DFT results

When triclinic RbMnAs2O7 [P-1] is calculated with r2SCAN+U, the average volume per atom is 14.9 Å³ per atom.
We ran r2SCAN+rVV10 on monoclinic C14H15BrN2O2 [C2] and found that its average volume per atom is 9.6 Å³ per atom.
When monoclinic Cs2H4TeO6 [C2/c] is calculated with r2SCAN+rVV10, the average volume per atom is 15.2 Å³ per atom.
We ran r2SCAN meta-GGA on monoclinic YPd2Au6 [C2/m] and found that its average volume per atom is 17.8 Å³ per atom.
When rhombohedral BaIn2Sb2 [R-3m] is calculated with r2SCAN+rVV10, the average volume per atom is 35.3 Å³ per atom.
When trigonal Nb3SeIBr3Cl3 [P3m1] is calculated with r2SCAN+rVV10, the average volume per atom is 25.6 Å³ per atom.
When tetragonal Y2PdAu [P4/mmm] is calculated with r2SCAN meta-GGA, the average volume per atom is 22.2 Å³ per atom.
When rhombohedral CaLaTeSe [R3m] is calculated with r2SCAN+rVV10, the average volume per atom is 29.7 Å³ per atom.
We ran r2SCAN+U on triclinic K2PuCl4F2 [P-1] and found that its average volume per atom is 25.8 Å³ per atom.
We ran r2SCAN+rVV10 on monoclinic SrAg2SnSe2S2 [C2] and found that its average volume per atom is 25.0 Å³ per atom.
We ran r2SCAN+rVV10 on triclinic C8H14CdO12 [P-1] and found that its average volume per atom is 9.0 Å³ per atom.
We ran r2SCAN meta-GGA on orthorhombic Sc6Ni2Ga [Immm] and found that its average volume per atom is 19.6 Å³ per atom.
We ran r2SCAN meta-GGA on rhombohedral Y6TeO12 [R-3] and found that its average volume per atom is 13.6 Å³ per atom.
We ran r2SCAN meta-GGA on tetragonal NdFe2Ge2 [I4/mmm] and found that its average volume per atom is 17.6 Å³ per atom.
We ran r2SCAN meta-GGA on tetragonal Ca2Ru3RhSi4 [P-4m2] and found that its average volume per atom is 16.8 Å³ per atom.
When monoclinic La5Pd5Pt2 [C2/m] is calculated with r2SCAN meta-GGA, the average volume per atom is 24.0 Å³ per atom.
When Cu5P [C2/m] is calculated with r2SCAN meta-GGA, the average volume per atom is 11.7 Å³ per atom.
When monoclinic AgAuSe4 [P2_1/m] is calculated with r2SCAN+rVV10, the average volume per atom is 23.3 Å³ per atom.
We ran r2SCAN meta-GGA on tetragonal ordered Ta0.75Nb0.25Mo [P4/mmm] and found that its average volume per atom is 16.6 Å³ per atom.
We ran r2SCAN meta-GGA on Ag2Zr3OF12 [R-3m] and found that its average volume per atom is 12.7 Å³ per atom.
We ran r2SCAN+U+rVV10 on monoclinic MnIF2 [C2/m] and found that its average volume per atom is 19.1 Å³ per atom.
We ran r2SCAN+rVV10 on orthorhombic Ra4PoI5 [Immm] and found that its average volume per atom is 51.3 Å³ per atom.
We ran r2SCAN+U on Li2MgCrF6 [P1] and found that its average volume per atom is 10.6 Å³ per atom.
When hexagonal YNi2Zn [P6_3/mmc] is calculated with r2SCAN meta-GGA, the average volume per atom is 16.2 Å³ per atom.
We ran r2SCAN meta-GGA on V6CoGa [Pm-3] and found that its average volume per atom is 12.8 Å³ per atom.
When MnRu3Al2 [Cmmm] is calculated with r2SCAN meta-GGA, the average volume per atom is 13.3 Å³ per atom.
When tetragonal Tl2Ba2PbCu2O8 [I4/mmm] is calculated with r2SCAN meta-GGA, the average volume per atom is 15.4 Å³ per atom.
When orthorhombic CrSi2 [Fddd] is calculated with r2SCAN meta-GGA, the average volume per atom is 11.6 Å³ per atom. As measured, CrSi2 (P6422) has a volume of 12.02 Å³/atom (diffraction).
When trigonal KTlGeF6 [P312] is calculated with r2SCAN meta-GGA, the average volume per atom is 18.7 Å³ per atom.
We ran r2SCAN meta-GGA on triclinic Ba16Nb5N19 [P-1] and found that its average volume per atom is 21.2 Å³ per atom. In the lab, it shows a volume of 20.94 Å³/atom (diffraction).
When tetragonal Ac4ThP5 [I4/m] is calculated with r2SCAN+rVV10, the average volume per atom is 29.6 Å³ per atom.
We ran r2SCAN+U on BiCu3Co4O12 [Im-3] and found that its average volume per atom is 9.2 Å³ per atom.